Computed values

With HSE06, we obtain for Ba2Mg2Sb3 (space group C2/m) a calculated minimum direct band gap of 0.78 eV.

With r2SCAN, we obtain for the (510) surface plane of Ti5N2 (space group C2/c) a specific surface energy of 2.3 J/m2.

Calculations on BaAu3Cd2 (space group Pnma) with r2SCAN yield a bulk modulus B of 59 GPa.

With Boltzmann equation in r²SCAN+rVV10, we obtain for AgMg2GaTe4 (space group I-42m) a wave-like tunneling fraction of the lattice thermal conductivity at room temperature from the Boltzmann transport equation with r2SCAN of 2.90 %, a ratio of largest to smallest principal lattice thermal conductivity at room temperature from the phonon Boltzmann equation at the r²SCAN level of 1.04, a lattice thermal conductivity along the least conductive direction at room temperature (BTE, r2SCAN) of 2.47 W/(m K), a mean relative phonon linewidth at room temperature (BTE, r2SCAN) of 1.55 %, an average lattice thermal conductivity at room temperature from the Boltzmann transport equation with r2SCAN of 2.53 W/(m K) and an average lattice thermal conductivity at room temperature for a grain size of 20 nm (r2SCAN+rVV10) of 0.867 W/(m K).

With r2SCAN, we obtain for the (100) surface plane of TmCo2Ga3 (space group Cmcm) a specific surface energy of 1.4 J/m2.

With Boltzmann equation in r²SCAN, with Ta's mass set to 92.9, we obtain for double perovskite Sr2ScTaO6 (space group P21/c) (temperature: 300, mass of: Ta, mass: 92.9) a share of κ_lat due to interband phonon tunnelling at room temperature (r2SCAN, Boltzmann equation, mass substitution on one element) of 19.00 %, a four-phonon contribution to the total scattering rate of heat-carrying phonons at room temperature with one element's mass modified (BTE, r2SCAN) of 12.0 %, a κ-weighted median phonon MFP at room temperature with mass substitution on one element (Boltzmann transport, r2SCAN meta-GGA) of 16.3 nm, a BTE-calculated LTC along the a axis at room temperature using r2SCAN with one element assigned a different mass of 3.16 W/(m K), a phonon thermal conductivity along the b axis at room temperature from r²SCAN Boltzmann transport calculations with the mass of one atomic species modified of 3.50 W/(m K) and a phonon thermal conductivity in the c direction at room temperature from the BTE with r2SCAN force constants and one element assigned a different mass of 3.29 W/(m K).

Calculations on La2Sn2O7 (space group Fd-3m) with HSE06 yield a calculated bandgap energy of 4.4 eV. In experiments on La2Sn2O7 (Fd-3m), the band gap is 4.5 eV (pyrochlore).

Calculations on LiSc4Al3 (space group R-3m) with r2SCAN yield a net magnetization of 0.0 μ_B/atom.

With r2SCAN, we obtain for La3Sb5O12 (space group I-43m) a V/N of 18 A^3/atom.

With G0W0 with spin-orbit coupling, we obtain for spinel MgSc2Se4 a calculated bandgap energy of 2.6 eV. When it is measured, the optical gap is 2.3 eV (a weak edge, below a stronger one near 2.8 eV, at 295 K, from a Tauc plot of absorption, on a powder).

Calculations on NdCuAg (space group C2/m) with r2SCAN yield a bulk modulus B of 77 GPa.

With an independent-particle absorption spectrum (r²SCAN, shifted to HSE06's gap), we obtain for In3Al5O12 (space group Ia-3d) a calculated absorption onset offset E_onset − Eg of 0.61 eV, a birefringence Δn at 589 nm of 0.000 and a n at 589 nm of 1.87.

With r2SCAN, we obtain for the (101) surface plane of NaAu4In2 (space group I4/mmm) (remark: perhaps lowered by a distortion) a specific surface energy of 0.5 J/m2.

Calculations on Ta5W3 (space group P4/mmm) with r²SCAN+rVV10 yield a bulk modulus B of 244 GPa.

Calculations on BaSrHfZrO6 (space group F-43m) with r²SCAN+rVV10 yield a calculated bandgap energy of 4.0 eV.

With DD-RSH-CAM with spin-orbit coupling, we obtain for ScInS3 (space group I41/amd) a calculated DD-RSH-CAM minimum direct gap minus fundamental gap of 0.00 eV.

Calculations on CdIn2GeN4 (space group Pmn21) with HSE06+D3 yield an E_form of -0.1 eV atom⁻¹.

Calculations on Cu5Au (space group Cmmm) (wavelength: 1550, thickness: 10) with r2SCAN yield a CIE b* of 9, a chroma C* of 9, a solar absorptance of a flat surface of 20 %, a visible light transmittance of a film 10 nm thick of 39 %, a hyperbolic bandwidth of 0.00 eV and a reflectance difference between polarizations at 1550 nm of 1 points.

With Meep, on r²SCAN with the gap of HSE06, we obtain for AlGeO3 (space group R-3) a wire-grid extinction ratio (ER) at λ = 365 nm of 0.7 dB and a WGP transmittance at 365 nm of 94 %.

Calculations on La5Sb4Te (space group Immm) with r²SCAN+rVV10, harmonic yield a lowest r2SCAN phonon frequency at zone-boundary points q = G/2 (negative if imaginary) of 25 1/cm, a frequency of the top phonon branch at Γ at the r2SCAN level, ignoring LO-TO splitting of 141 1/cm, a min. optical phonon freq. at Γ (DFT-r2SCAN, neg. if imag.) of 46 1/cm, a phonon DOS centroid (r2SCAN) of 105 1/cm, a r2SCAN-calculated energy of zero-point motion of 19.5 meV per atom and a high-to-low edge ratio of the lowest-lying vibrational band gap at the r2SCAN level (1 if no gap opens) of 1.

With r2SCAN, we obtain for Sr2AgTaO6 (space group P21/m) a net magnetization of 0.0 μ_B/atom.

Calculations on ZnIn2SnP4 (space group I-4) with r2SCAN yield a V/N of 24 A^3/atom.

With linear response in r²SCAN, we obtain for Er4CdS2 (space group Cmcm) a total EPC strength of 0.40.

Calculations on V2CuC (space group P63/mmc) with r2SCAN yield a shear modulus of 63 GPa and a Young's modulus of elasticity of 171 GPa.

With Boltzmann equation in r²SCAN+U, we obtain for RaCu(AsO4)F (space group P212121) (remark: without scattering by spins) a κL,max/κL,min (r2SCAN+U, 300 K) of 1.41, a smallest principal value of the r2SCAN+U lattice thermal conductivity tensor at room temperature of 1.16 W/(m K) and a κl,avg (300 K, phonon BTE, r2SCAN+U) of 1.47 W/(m K).

With r2SCAN, we obtain for the (041) surface plane of TmTaB4 (space group Pbam) a specific surface energy of 2.4 J/m2.

Calculations on LaYPd4 (space group F-43m) with r2SCAN yield an E_form of -0.8 eV atom⁻¹.

Calculations on Sc6ReO12 (space group R-3) with r2SCAN yield an E_form of -3.4 eV atom⁻¹.

Calculations on alpha-HIO3 with r²SCAN+D4 yield a highest zone-centre vibrational wavenumber excluding the longitudinal-optical (LO) shift of 3166 1/cm and an area fraction of the strongest peak in the Raman spectrum of 21 %.

With Meep, on r²SCAN+rVV10 with the gap of HSE06, we obtain for Sr2Mn2Sb2O (space group P63/mmc) a wire-grid extinction ratio (ER) at λ = 365 nm of 25.7 dB and a WGP transmittance at 365 nm of 66 %.

Calculations on TlYS2 (space group R-3m) (carriers: electrons) with a model fitted to full electron-phonon transport (PBEsol, on bands fitted to HSE06's, with spin-orbit coupling) yield an optimal orientation-averaged n-type S²σ from a model fitted to full e-ph matrix elements of 5.1 μW/(cm K²).

Calculations on Rb3Ag3P2 (space group R-3m) with r²SCAN+rVV10 yield an E_form of -0.4 eV atom⁻¹.